According to WC, LaBiAl₂O₆ [R3] (ε_biax = +2% in the (0001) plane) has a calculated smallest direct gap of 3.301 eV.
In the lab, unstrained ZnTe (F-43m) shows a band gap of 2.28 eV (298 K). According to DSH, ZnTe [F-43m] (+2.25% biaxial strain in the (111) plane) has a calculated smallest direct gap of 2.138 eV.
According to r²SCAN, ordered SrS₀.₅Se₀.₅ [P4/mmm] has a calculated smallest direct gap of 2.778 eV.
As measured, MgTa2O6 (P42/mnm) has an optical gap of 4.28 eV (at an unstated temperature, from the absorption edge in transmission, on a single crystal). According to HSE, magnesium ditantalate [P4₂/mnm] (ε_biax = -3% in the (001) plane) has a calculated smallest direct gap of 4.786 eV.
According to GW (G0W0 from r2SCAN), CsPbBr3 [R-3c] has a calculated smallest direct gap of 3.401 eV.
According to HISS+SOC, Cs₂AgAuTiS₄ [C222] has a calculated smallest direct gap of 3.121 eV.
At the HSE level, MgCdSSe [P3m1] (at 2 GPa) shows a calculated smallest direct gap of 2.501 eV.
At the r²SCAN level, Cs3AuI2 [I4/mmm] shows a calculated smallest direct gap of 3.201 eV.
At the r²SCAN level, AgCuCdSiS₄ [I-4] shows a calculated smallest direct gap of 1.271 eV.
According to HSE, BaHfSiO₅ [C2/c] has a calculated smallest direct gap of 6.208 eV.
According to HSEsol+SOC, Na₂PbHgCl₆ [R3] (uniaxial strain ∥ [1-100]: -0.75%) has a calculated smallest direct gap of 3.547 eV.
At the LDA level, ordered Mg₀.₇₅Cd₀.₂₅Te₀.₂₅S₀.₇₅ [R3m] (under uniaxial strain of +1% in the [11-20] direction, other dimensions fixed) shows a calculated smallest direct gap of 1.457 eV.
According to HSE, SrMgZnN₂ [I4mm] has a calculated smallest direct gap of 1.063 eV.
At the HSE level, SrMg2P2 [P-3m1] shows a calculated smallest direct gap of 3.009 eV.
At the HISS level, Mg3Nb2O8 [C2/m] (-4.5% uniaxial strain along [001], other dimensions held) shows a calculated smallest direct gap of 7.068 eV, an energy relative to the unstrained cell of 15.07 meV/atom and a uniaxial stress, positive in tension of -9.416 GPa.
According to rVV10, ClBr [P2₁/c] has a calculated smallest direct gap of 1.112 eV.
According to LC-ωPBE+SOC, RbMg4Sb3 [P4/mmm] has a calculated smallest direct gap of 5.304 eV, a shear modulus (Hill average) of 13.40 GPa, a Young's modulus (Hill average) of 34.17 GPa, an elastic constant C11 of 71.40 GPa, an elastic constant C12 of 10.06 GPa and an elastic constant C13 of 9.33 GPa.
According to rev-vdW-DF2, MgLuCuP₂ [P3m1] (remark: doubtful: the gap is so narrow that the bands may be crossed or inverted) has a calculated smallest direct gap of 1.227 eV.
Experimentally, unstrained Sc2Se3 (Fddd) has a band gap of 2.13 eV. According to revM06, scandium sesquiselenide [Immm] (uniaxial strain ∥ [010]: +0.5%) has a calculated smallest direct gap of 3.842 eV.
At the MVS level, ordered Mg₀.₅Hg₀.₅SiP₂ [I-4] shows a calculated smallest direct gap of 2.009 eV.
At the RS-DDH level, Pb₃CdSnS₅ [R3m] (uniaxial strain ∥ [0001]: +0.5%) shows a calculated smallest direct gap of 0.661 eV.
At the HSE level, ordered Ga₀.₄Al₀.₆As [R3m] (in the unit cell of Ga₂Al₃P₅) shows a calculated smallest direct gap of 2.573 eV.
According to r2SCANh, MgPbP₂ [I-42d] (in the unit cell of MgGeP₂) has a calculated smallest direct gap of 1.753 eV.
According to MN15, Te₂Se [R3m] (ε_biax = -1.2% in the (0001) plane) has a calculated smallest direct gap of 2.001 eV.
According to GW (G0W0 from r2SCAN), Al₂NP [Pmn2₁] has a calculated smallest direct gap of 1.516 eV.
According to HSE, SrAg2SiS3Se [P1] has a calculated smallest direct gap of 2.132 eV.
According to HSE, ordered Hg₀.₂₅Mg₀.₇₅O [P-4m2] has a calculated smallest direct gap of 2.098 eV.
According to HSE, Au₃SiF₇ [Cm] has a calculated smallest direct gap of 1.874 eV.
In experiments on In0.5Al0.5N (alloy, wurtzite, P63mc), the optical gap is 2.56 eV (film, sputtered on sapphire, degenerate n-type 10^20-10^21 cm-3, Burstein-Moss shifted). At the DD-r2SCANH level, ordered In₀.₅Al₀.₅N [P3m1] (uniaxial strain ∥ [1-100]: +0.8%) shows a calculated smallest direct gap of 2.391 eV.
According to HISS, MgHfF6 [Fm-3m] has a calculated smallest direct gap of 10.86 eV.
In the lab, unstrained PbSe (rocksalt, Fm-3m) shows a smallest direct gap of 0.29 eV (300 K, direct). At the HSE12 level, B1 lead monoselenide (ε_biax = +1.2% in the (110) plane) shows a calculated smallest direct gap of 0.976 eV, an energy relative to the unstrained cell of 2.506 meV/atom and a mean in-plane stress, positive in tension of 1.126 GPa.
At the GW (G0W0 from r2SCAN) level, ZrRu₂Si [Fm-3m] shows a calculated smallest direct gap of 0.920 eV.